First-principles data

1. Bi4TeSe5 (Cm): rVV10 bulk modulus 35 GPa
2. SrCoSi (P4/nmm), neutral Si vacancy, 24-atom cell: HSE06 average DOS within approximately ±0.4 eV of the Fermi level 0.460 states/eV per atom
3. (11-20)-oriented Fe2Co2PtNi surface (P-3m1), 8.1 Å film: HISS calculated bandgap energy 0.0 eV
4. AuInTe2 (Pccm): rVV10 (remark: doubtful: the gap is so narrow that the bands may be inverted) me* 0.21 mₑ
5. MgZnPb4Sn2Se4S4 (Pm): r2SCAN (remark: doubtful: it includes the strain energy of another functional's geometry) enthalpy of formation -0.7 eV atom⁻¹
6. SbN2F5 (Immm), point defect C_N, 1 in 8: LDA net spin magnetic moment per cell 1 μ_B, maximum atom-resolved spin moment 0.743 μ_B
7. hcp cobalt metal (P63/mmc): LDA (VWN) magnetization M 1.5 μB/atom [lab value: saturation moment per atom = 1.715 μB (hcp, 0 K)]
8. IrMnO4 (I41md): HLE17 (remark: doubtful: the moment doesn't fit the electron count, so bands are partly filled on this k-mesh) maximum atom-resolved spin moment 3.095 μ_B
9. YbPt2B (P6222): HISS average DOS within approximately ±0.4 eV of the Fermi level 0.403 states/eV per atom
10. (110)-oriented MgNb2Rh3 surface (P4/mmm), 8.3 Å film: HISS electron work function 4.5 eV
11. (010)-oriented Rh5Cu surface (C2/m), 5.6 Å film: HSE06 average DOS within approximately ±0.2 eV of the Fermi level 0.895 states/eV per atom
12. Sc4Pd2Al (R-3m), (0001) surface, 7.3 Å film: PBEsol average DOS within approximately ±0.2 eV of the Fermi level 0.815 states/eV per atom
13. Ta2MnAu9 (P4/mmm): N12 magnetization M 0.4 μB/atom
14. (101)-oriented NaBeP surface (P4/nmm), 13.0 Å film: sX-LDA ionization potential (IP) 4.7 eV
15. ScZnIn2, slab cut parallel to the (001) plane, about 7 Å thick ({0001} on the underlying hexagonal axes): TM (remark: doubtful) average DOS within approximately ±0.2 eV of the Fermi level 0.661 states/eV per atom
16. In2Ge2O7 (indium digermanate) (Fd-3m), point defect Te_Ge, 1 in 8: HSE06 calculated largest energy gap near the Fermi level 2.025 eV, calculated energy separation between the highest filled and lowest empty states 2.025 eV [lab value: undoped In2Ge2O7 (C2/m): band gap = 4.43 eV]
17. GaS (gallium monosulfide) (R-3m): B1WC calculated largest energy gap near the Fermi level 2.461 eV, calculated energy separation between the highest filled and lowest empty states 2.461 eV [lab value: GaS (3-layer polytype, R-3m): band gap = 2.55 eV (film, room-temperature photoluminescence)]
18. Ba4Pd5Rh3Cd4 (Cm): r2SCAN V/N 25 Å³ per atom
19. Mn3Ir (Pm-3m), point defect C_i^{0}, 32-atom cell: PBEsol (remark: doubtful) average DOS within approximately ±0.4 eV of the Fermi level 1.111 states/eV per atom, near-EF spin polarization 2.80 %, net spin magnetic moment per cell 1.05 μ_B, maximum atom-resolved spin moment 1.136 μ_B
20. (110)-oriented YPdAuIn surface (F-43m), 9.6 Å film: r2SCAN average DOS within approximately ±0.2 eV of the Fermi level 0.575 states/eV per atom
21. (10-10)-oriented RuAl6Si2 surface (P-62m), 5.8 Å film: MS1 electron work function 4.0 eV
22. (100)-oriented CdHg4Te5 surface (I-4m2), 4.6 Å film: r2SCAN average nearest-neighbor distance 2.765 Å, vertical distance between the film's topmost and bottommost nuclei 2.935 Å, shortest interatomic contact 2.764 Å
23. Ni7GaP2 (I4/mmm), point defect V_Ni^{0} (10-fold site), 50-atom cell: PBEsol average DOS within approximately ±0.4 eV of the Fermi level 0.544 states/eV per atom
24. Y5PdTe4, (110) film, about 13 Å thick (on the ordered crystal's own axes): HSE06 average DOS within approximately ±0.2 eV of the Fermi level 0.641 states/eV per atom